First-principles data

Sr2Ag2PSb [P-6m2], under biaxial strain of +1.5% in the (10-10) plane by BEEF-vdW → electronic DOS in a window of about ±0.2 eV centered on the Fermi energy 0.039 states/eV per atom
Sc2IrCrO8 [Cmmm] by DFT-r2SCAN → volume per atom 11.2 Å³/atom
CrSi2 [Fddd] by DFT (LDA) (remark: without LO-TO splitting) → highest optical phonon frequency at Γ 512 cm^-1; vs experimental value: CrSi2 (P6222): highest zone-centre phonon = 456 cm⁻¹ (the highest Raman-active mode, at 295 K, by Raman spectroscopy, on a single crystal)
NaRuBiSbO6 [R3] by DFT-r2SCAN → magnetic moment per atom 0.10 μ_B/atom